Fe5Ni in C2/m, #12, (0 1 0) surface, film thickness 14.6 Å; MACE-MPA-0 (machine-learned potential) (remark: not the ground state); surface formation energy 2.36 J/m^2
Ba2Pt6AlP in R-3m, (11-20) surface, 6.5 Å film; r2SCAN; work function Φ 4.31 eV
SrAg5 in F-43m, #216, Y-for-Sr substitution (Y_Sr), 1 out of 4; r2SCAN; substitutional energy -0.04 eV
Cd3O2S in Cc, (010) surface, 17.0 Å film; HSEsol; computed energy gap 1.40 eV
Hg2MgZn7Se2Te8 in Cm, #8; PET-OMat-S (machine-learned potential); VRH shear modulus G 18.10 GPa; Hill-averaged Young's modulus 47.19 GPa; highest zone-center phonon frequency of the computed cell 244.6 cm^-1; enthalpy of mixing ΔH_mix from the R3m end members HgZn4SeTe4 and HgMg4SeTe4 -12.81 meV atom⁻¹; Poisson's ratio from the Hill-averaged bulk and shear moduli 0.304; longitudinal wave velocity of the polycrystalline aggregate 3.360 km s⁻¹
Ti4CoGe3 in I4/mcm, (101) surface, 6.6 Å film; PBEsol; surface formation energy 2.00 J/m^2
In5NAsP2Sb in Pm, #6; PET-OMAD-S (machine-learned potential); VRH shear modulus G 22.58 GPa; Hill-averaged Young's modulus 60.29 GPa; highest zone-center phonon frequency of the computed cell 497.3 cm^-1; enthalpy of mixing ΔH_mix from the R3m end members In5NAs3Sb and In5NP3Sb 1.944 meV atom⁻¹; Poisson's ratio from the Hill-averaged bulk and shear moduli 0.335; empirical Vickers hardness estimate 3.410 GPa
Sc4ZrN4 in I4/m, #87, neutral Zr vacancy (V_Zr), calculated in a cell of 36 atoms; PBEsol; electronic density of states near the Fermi level (within about 0.4 eV) 0.354 states/eV per atom
Ag2BiAlS4 in Pmn21, #31, Pb-for-Ag substitution (Pb_Ag), 1 out of 8; PBEsol; computed maximum gap around the Fermi energy 0.739 eV; computed occupied-unoccupied gap 0.000 eV
Ga3Al3N5Sb in P3m1, #156; LAK (remark: doubtful: it includes the strain energy of another functional's geometry); enthalpy of formation -0.93 eV/atom
molybdenum mononitride in P63/mmc, #194, As-for-Mo substitution (As_Mo) (site 1 of 2), 1 out of 16; HSE06; substitutional energy 3.62 eV
Pb3Hg3SeS5 in Cm; MS0 (remark: doubtful: it includes the strain energy of another functional's geometry); enthalpy of formation -0.25 eV/atom
TiNi2Te3 in P21/m, #11, neutral Ti-on-Te antisite (Ti_Te) (next to 2 Ni and 2 Ti), calculated in a cell of 24 atoms; HSE06; electronic density of states near the Fermi level (within about 0.4 eV) 0.478 states/eV per atom
Ti3GeN2 in P63/mmc, As substituting for N, 1 in 16; r2SCAN; a-axis lattice constant 3.045 Å; lattice parameter c 17.91 Å; mean dopant-site bond length (CN = 6) 2.349 Å; ΔV_atom/V_atom 3.279 %
Zr6NbC7 in R-3m, #166, neutral C vacancy (V_C) (site 4 of 4), calculated in a cell of 42 atoms; HSE06; electronic density of states near the Fermi level (within about 0.4 eV) 0.180 states/eV per atom
In2Al2PAs3 in Pmm2, #25; MS2; computed maximum gap around the Fermi energy 1.345 eV; computed occupied-unoccupied gap 1.345 eV
Li2CoSnS4 in Pc, #7, Ni-for-Li substitution (Ni_Li) (site 2 of 2), 1 out of 8; r2SCAN; a-axis lattice constant 6.320 Å; b 6.705 Å; lattice parameter c 10.10 Å; mean dopant-site bond length (CN = 4) 2.298 Å; ΔV_atom/V_atom -1.557 %
Mn2V3O8 in C2/m, #12, Fe-for-Mn substitution (Fe_Mn), 1 out of 4; HSE06 (remark: doubtful: it includes the strain energy of another functional's geometry); substitutional energy 1.27 eV
Ti2ZrMoSe6S2 in C2, #5; rVV10; enthalpy of formation -1.01 eV/atom
Ti2Nb3N5 in I4/mmm, (110) surface, 8.6 Å film; HSEsol; work function Φ 2.86 eV
thallium monotelluride in C2/c, #15, In-for-Tl substitution (In_Tl), 1 out of 16; HSE06 (remark: doubtful: it includes the strain energy of another functional's geometry); substitutional energy 0.17 eV
V2CSn MAX phase in P63/mmc, #194, (11-20) surface, film thickness 6.2 Å; HSE06; computed energy gap 0.00 eV
Ag3PtF7 in Cm, #8, neutral Pt-on-Ag antisite (Pt_Ag) (8-fold site), relative to the pure elements, supercell of 33 atoms; MACE-MPA-0 (machine-learned potential); formation energy 2.51 eV
FeCo5 in P-62m, #189, (10-10) surface, film thickness 7.4 Å; PBEsol; total magnetic moment per atom 1.86 μB/atom
palladium diselenide in Pbca, #61, Ir-for-Pd substitution (Ir_Pd), 1 out of 8; TM (remark: doubtful: it includes the strain energy of another functional's geometry); substitutional energy -0.07 eV
BaMg2Au in R3m; AM05 (remark: doubtful: it includes the strain energy of another functional's geometry); enthalpy of formation -0.36 eV/atom
niobium disulfide in P-6m2, #187, 2D sheet, 4 monolayers; r²SCAN+D3(BJ); work function Φ 6.26 eV
MgHf4InN2 in P-6m2, #187; HSE06; electronic density of states near the Fermi level (within about 0.4 eV) 0.340 states/eV per atom
HSbS2 in P-1, #2; r²SCAN+D3(BJ); a-axis lattice constant 3.898 Å; b 5.933 Å; lattice parameter c 7.546 Å
Na4MgSi2Se6 in C2, #5, P-for-Si substitution (P_Si), 1 out of 4; HSE06; computed maximum gap around the Fermi energy 1.986 eV; computed occupied-unoccupied gap 0.000 eV; vs observed: undoped Na4MgSi2Se6 (C2): band gap 2.85 eV (UV-vis-NIR diffuse reflectance)
K2LiInAs2 in Cmce; r2SCAN; V/N 26.8 Å³ per atom; vs observed: volume 26.55 Å³/atom (diffraction)
AsOF in Pna21, neutral F vacancy, 24-atom cell, from the pure elements; rVV10 (remark: doubtful: it relaxed to a cell whose proportions differ from the given one's by over 8%); formation energy 4.17 eV